DFT results

Calculations on ZnBeSi2N4 (I-4) with DFT-r2SCAN yield a conduction-band density of states effective mass of 0.46 m_e, a density of states effective mass of holes mdh of 5.28 m_e, a minimum interband spacing to the next-higher band over near-edge electron states of 0.96 eV, a lightest principal electron mass of 0.37 m_e, a m*e along the heaviest axis of 0.70 m_e and a splitting between the spin-up and spin-down conduction band minima of 0.00 eV.
Calculations on the (0 1 0) face of Sc4As3S (Cmmm) with DFT-r2SCAN (remark: on the Sc2AsS side of (010), N next to Sc, H to As) yield an Ea(NH3* dissociation, r2SCAN) of 1.61 eV, a ΔE‡_diss from NH3(g) (r²SCAN) of 0.64 eV and a r²SCAN transition state energy for dissociative chemisorption of NH3 of 0.641 eV.
With DFT-r2SCAN, we obtain for the (011) surface of Mg7In8CrF40 (P-1) a surface energy per unit area of 0.7 J m-2.
With r²SCAN+rVV10, we obtain for CaIrO3-type magnesium metasilicate a crystallographic density Dx of 4.14 g cm⁻³, a formation energy with respect to competing phases of 224 meV per atom and a cohesive energy (E_coh) of 5.92 eV/atom. Experiment gives MgSiO3 (enstatite, Pbca) a density of 3.21 g/cm³ (specific gravity).
Calculations on Zr3As (P42/n) with r²SCAN+rVV10 yield a crystallographic density Dx of 7.03 g cm⁻³, a formation energy with respect to competing phases of -51 meV per atom, a cohesive energy (E_coh) of 6.10 eV/atom and a DOS at EF of 0.68 per eV per atom.
With DFT-r2SCAN, we obtain for the (112) surface of UCoGa5 (P4/mmm) a surface energy per unit area of 1.4 J m-2.
Calculations on YGe2 (Cmmm) with DFT-r2SCAN yield a heat of formation of -0.6 eV/atom.
With DFT-r2SCAN, we obtain for Al2PtGd (Cmcm) a surface energy of the most stable facet and termination of 1.33 J m-2 and a Φ (lowest-energy face, lowest-energy termination) of 2.69 eV.
Calculations on CdMgO2 (R-3m) with G₀W₀@r²SCAN, before the exciton yield a calculated G₀W₀ quasiparticle gap (excitonic effects neglected) of 3.41 eV.
With r²SCAN+rVV10, we obtain for barium bromosilicate (C2/c) an incompressibility of 37 GPa.
With DFT-r2SCAN, we obtain for the (10-1) surface of Ti2VO5 (C2/c) an ionization potential of 4.5 eV.
With DFT-r2SCAN, we obtain for defect chalcopyrite HgGa2Se4 (I-4) a minimum swap energy ΔE_swap over pairs of unlike atoms of 0.53 eV.
With DFT-r2SCAN, we obtain for NbTaSnO6 (Cc) a crystallographic density Dx of 6.93 g cm⁻³, a formation energy with respect to competing phases of -1 meV per atom and a cohesive energy (E_coh) of 6.52 eV/atom.
With QSGW with the vertex, we obtain for SnZr3O7 (P2_1) a bandgap Eg (QSGW + vertex) of 5.16 eV and an Eg^dir (QSGW + vertex) of 5.27 eV.
Calculations on NiSc2Si3 (P6/mmm) with DFT-r2SCAN yield a rigidity modulus of 75 GPa and a Young's modulus E of 185 GPa.
Calculations on TiNb3Al2C2 (P3m1) with DFT-r2SCAN yield a mean atomic volume of 14 Å3/atom.
With DFT-r2SCAN, we obtain for AgCaF5 (P-1) a heat of formation of -2.4 eV/atom.
With r²SCAN+U, we obtain for FeCe2O5 (Pnma) a mean atomic volume of 14 Å3/atom.
With DFT-r2SCAN, we obtain for the (1 1 0) face of NaGeTaO5 (C2/c) an ionization potential of 7.0 eV.
Calculations on alpha-tellurium dioxide with HSEsol yield a calculated minimum direct band gap of 4.23 eV, a crystallographic density Dx of 6.12 g cm⁻³ and a formation energy with respect to competing phases of -59 meV per atom. Experiment gives it a smallest direct gap of 3.79 eV (alpha-TeO2 (paratellurite), powder, diffuse reflectance spectroscopy) and a density of 5990 kg/m³ (tetragonal 422).
With DFT-r2SCAN, we obtain for the (1 1 1) face of AuPt7 (Fm-3m) an E_ads(H) from r2SCAN of -0.58 eV, an OOH adsorption energy (r2SCAN) of 3.792 eV and a r²SCAN adsorption energy difference ΔE_H − ΔE_OOH of -4.37 eV.
Calculations on Cu6CeSi2 (P4/mmm) with DFT-r2SCAN yield a mean atomic volume of 14 Å3/atom.
With DFT-r2SCAN, we obtain for uranium rhodium germanium (Pnma) a calculated band gap Eg of 0.0 eV. Experimentally, URhGe (Pnma) has a band gap of 0 eV (a metal, no gap).
With DFT-HSE06, we obtain for LiTlHPO3 (C2) a calculated minimum direct band gap of 5.28 eV.
With DFT-r2SCAN, we obtain for In6Se7 (P2_1/m) a mean atomic volume of 26 Å3/atom. When In6Se7 (P21) is measured, the volume is 25.55 Å³/atom (diffraction).
With DFT-r2SCAN, we obtain for nickel tantalate (P4_2/mnm) an equilibrium crystal shape (ECS) elongation of 1.3, a flatness of the minimum-surface-energy crystal shape of 1, a dominant facet family's share of the equilibrium crystal shape (ECS) area of 42 %, a surface energy weighted by Wulff facet area fractions of 1.30 J m-2, a ΔEf (5 nm particle) of -2.577 eV/atom and a sphericity of the equilibrium crystal shape of 0.93.
Calculations on the (1 1 2) face of Ga3Ca2 (Immm) with DFT-r2SCAN (remark: on (112), next to Ca and Ga) yield a r2SCAN energy of H2 fragments coadsorbed on neighboring sites of -0.67 eV.
With DFT-HSE06, we obtain for Bi2TmO4Br (P4/mmm) (remark: 4f levels left out) a calculated band gap Eg of 2.4 eV.
With RPBE, we obtain for the (100) surface of Lu2W3O12 (Pbcn) a DFT-RPBE adsorption energy E_ads of H of 1.41 eV.
Calculations on the (0 1 0) face of MoSr16Si7O32 (P1) with DFT-PBEsol yield a surface energy per unit area of 0.7 J m-2.
With DFT-r2SCAN, we obtain for BeFe2Si (I4/mmm) a max. atomic moment of 1.55 μ_B, a μ0M of 0.00 T, an unsigned degree of spin polarisation at EF of 0.00 % and a FM stabilisation energy against the most favourable competing order of -33 meV per magnetic atom.
With DFT-r2SCAN, we obtain for the (20-21) face of GaZn2O2N (P6_3mc) (remark: may be polar) a surface energy per unit area of 1.6 J m-2.